{"compound": "W2ZrTiN4", "space_group": "Pmm2", "method": "r²SCAN", "calculated bandgap [eV]": 0.0}
{"compound": "Zn2SeTe", "space_group": "P3m1, #156", "system": "+1.5% equibiaxial strain in (11-20), other strain components zero", "observed": "unstrained ZnSe0.5Te0.5 (alloy, F-43m): band gap 2.3 eV", "method": "HSE06@PBE", "calculated direct gap Eg,dir [eV]": 1.072}
{"compound": "GaAsP2", "system": "atomically thin sheet", "method": "HSE06@PBE", "calculated bandgap [eV]": 1.1}
{"compound": "LiNbS3", "space_group": "C2/m, #12", "method": "LAK", "electron effective mass m* [m_0]": 0.56}
{"compound": "Mg4IBr7", "space_group": "Cm, #8", "method": "GGA-PBEsol", "electron effective mass m* [m_0]": 0.27}
{"compound": "NaBaSnBiO6", "space_group": "F-43m, #216", "method": "GGA-PBEsol", "remark": "doubtful", "N(E) within ~0.2 eV of EF [states/eV per atom]": 0.140}
{"compound": "SiSe2", "space_group": "P6_3/mmc, #194", "observed": "SiSe2 (phase not stated): band gap 2.4 eV", "method": "GGA-PBEsol", "calculated bandgap [eV]": 0.0}
{"compound": "cubic LaFeO3", "space_group": "Pm-3m", "observed": "LaFeO3 (orthorhombic perovskite, Pnma): saturation moment per atom 0.0088 μB (single crystal, in a saturating field, weak ferromagnetic moment of canted antiferromagnet, bulk)", "method": "RPBE", "net spin moment [Bohr magnetons per atom]": 0.6}
{"compound": "rock-salt PbSe", "observed": "shear modulus 26.2 GPa (isotropic average of measured elastic constants), Young's modulus 66.9 GPa (clausthalite), C11 123.7 GPa (rock salt, 298 K), C12 19.3 GPa (300 K), C44 15.9 GPa (rock salt, 298 K), Poisson's ratio 0.28", "method": "GGA-PBE", "Hill shear modulus [GPa]": 27.48, "E_Hill [GPa]": 69.01, "elastic stiffness constant C11 [GPa]": 116.6, "elastic stiffness constant C12 [GPa]": 12.27, "elastic stiffness constant C44 [GPa]": 17.36, "ν_VRH": 0.256}
{"compound": "HfZrO4", "space_group": "P2_1/c, #14", "method": "GGA-PBEsol", "ρ_calc [g cm⁻³]": 7.336, "⟨dNN⟩ [Å]": 2.088, "cell length a [Å]": 5.816, "b [Å]": 4.840, "cell length c [Å]": 5.816, "lattice angle β of the conventional cell [degrees]": 112.7}
{"compound": "GeTiO4", "space_group": "Cmmm", "method": "DFT-LDA", "V/N [A^3/atom]": 10}
{"compound": "zinc-blende ZnS", "space_group": "F-43m, #216", "system": "-1.2% (001) biaxial strain", "observed": "unstrained ZnS (zincblende, F-43m): hole mass 0.59 m_e (300 K)", "method": "GGA-PBE", "harmonic mean of the directional hole effective masses [m_0]": 0.366, "total energy per atom referenced to zero strain [meV atom⁻¹]": 1.788, "average in-plane stress (tensile positive) [GPa]": -1.096}
{"compound": "EuMg2Bi2", "space_group": "P-3m1, #164", "system": "+0.8% (0001) biaxial strain", "observed": "unstrained EuMg2Bi2 (trigonal CaAl2Si2-type, P-3m1): saturation moment per atom 1.36 μB (single crystal, 2 K, SQUID magnetometry)", "method": "GGA-PBEsol", "net spin moment [Bohr magnetons per atom]": 1.4}
{"compound": "FeNbSe4", "space_group": "P-6m2, #187", "system": "ε_[11-20] = -0.75%, uniaxial", "method": "rev-vdW-DF2", "V/N [A^3/atom]": 20}
{"compound": "Y4Ga3BN8", "space_group": "Pm, #6", "method": "GGA-PBE", "average Y-site bond length (4 nearest neighbors) [Å]": 2.293}
{"compound": "Pb2SSe", "system": "atomically thin sheet", "method": "revPBE", "electron affinity (EA) [eV]": 3.0}